Simulation summary

Compound & Space group & measured & Theory & Bulk modulus K [GPa] \\
\hline
Pt2NiAl & P4/mmm & - & DFT-r2SCAN & 229 \\
BaSrC$_4$ (barium strontium carbide) & C2 & - & DFT-r2SCAN & 44 \\
Hf$_{10}$Nb$_6$C$_{15}$ (hafnium niobium carbide) & Im$\bar{3}$m & - & DFT-r2SCAN & 257 \\
Cs8Sn7MoI8O48 & C2 & - & DFT-r2SCAN & 49 \\
Ca-Fe-Pt compound CaFe$_2$Pt & Cmcm & - & DFT-r2SCAN & 81 \\
HfNa$_8$Si$_6$O$_{18}$ & R$\bar{3}$m & - & DFT-r2SCAN & 111 \\
NaLa2Th3 & P-3m1 & - & DFT-r2SCAN & 30 \\
BaCu$_2$Te$_2$ (barium copper telluride) & Pnma & - & r²SCAN+rVV10 & 55 \\
Hf$_3$TeSe & P4/mmm & - & r²SCAN+rVV10 & 63 \\
NaSn$_2$Sb$_2$ (sodium tin antimonide) & R3m & - & r²SCAN+rVV10 & 31 \\
Na$_3$ScF$_6$ (sodium scandium fluoride) & Ia$\bar{3}$ & Na3ScF6 (P21/c): bulk modulus = 46 GPa (single crystal, high-pressure single-crystal X-ray diffraction) & r²SCAN+rVV10 & 49 \\
SnZn$_{11}$Te$_8$Se$_4$ & P1 & - & r²SCAN+rVV10 & 47 \\
Ag5Cu2I8 & P-42m & - & DFT-r2SCAN & 23 \\
Zr$_8$KGe$_8$Sb$_4$Te$_4$ & Cmmm & - & r²SCAN+rVV10 & 55 \\
BiHf$_4$Zr$_3$O$_{16}$ (bismuth hafnium zirconium oxide) & P1 & - & DFT-r2SCAN & 192 \\
Zr4C3As & P63/mmc & - & DFT-PBEsol & 200 \\